DFT results

According to SevenNet-0 (machine-learned potential), trigonal AlAuCo (P3m1) (remark: without LO-TO splitting) has a highest optical phonon frequency at Γ of 401 cm⁻¹.
According to PET-MAD-S 1.6 (machine-learned potential), hexagonal Al3C3In (P-6m2) (remark: without LO-TO splitting) has a highest optical phonon frequency at Γ of 734 cm⁻¹.
According to PBE, trigonal ordered Cd0.5Zn0.5O (P3m1) (under biaxial strain of +2.25% in the (0001) plane) (remark: without LO-TO splitting) has a highest optical phonon frequency at Γ of 490 cm⁻¹.
At the PBEsol level, Cs2VPbCl6 (Fm-3m) (on the lattice of Cs2VPbBr6) (remark: without LO-TO splitting) shows a highest optical phonon frequency at Γ of 214 cm⁻¹.
According to r²SCAN+rVV10, wurtzite aluminum arsenide (+1.5% axial strain in the [1-100] direction) (remark: without LO-TO splitting) has a highest optical phonon frequency at Γ of 364 cm⁻¹. Experiment gives unstrained AlAs (zinc blende, F-43m) a highest zone-centre phonon of 363 cm⁻¹ (Raman).
According to PET-OMat-S (machine-learned potential), hexagonal Al2Ta (P6222) (remark: without LO-TO splitting) has a highest optical phonon frequency at Γ of 333 cm⁻¹.
According to PET-OMat-S (machine-learned potential), monoclinic Hf2O8TiW (Pm) (remark: without LO-TO splitting) has a highest optical phonon frequency at Γ of 776 cm⁻¹.
At the PBE level, orthorhombic titanium monosilicide (Cmmm) (under biaxial strain of +4.5% in the (001) plane, other dimensions fixed) (remark: without LO-TO splitting) shows a highest optical phonon frequency at Γ of 305 cm⁻¹.
According to PET-OMat-S (machine-learned potential), B1 sodium hydride (under biaxial strain of +2% in the (001) plane, other dimensions fixed) (remark: without LO-TO splitting) has a highest optical phonon frequency at Γ of 498 cm⁻¹. When unstrained NaH (Fm-3m) is measured, the highest zone-centre phonon is 500.3 cm⁻¹ (powder, zone-centre TO phonon).
At the PET-OMat-S (machine-learned potential) level, monoclinic AsGa3InSb3 (Cm) (remark: without LO-TO splitting) shows a highest optical phonon frequency at Γ of 227 cm⁻¹.
According to MACE-MPA-0+D3(BJ) (machine-learned potential), orthorhombic BeCd2HgS4 (Pmm2) (remark: without LO-TO splitting) has a highest optical phonon frequency at Γ of 506 cm⁻¹.
According to PBE, hexagonal tin (P63/mmc) (remark: without LO-TO splitting) has a highest optical phonon frequency at Γ of 180 cm⁻¹. In the lab, Sn (β-Sn, I41/amd) shows a highest zone-centre phonon of 126.6 cm⁻¹ (Γ5 mode, zero-pressure value of fit to pressure data, Raman spectroscopy).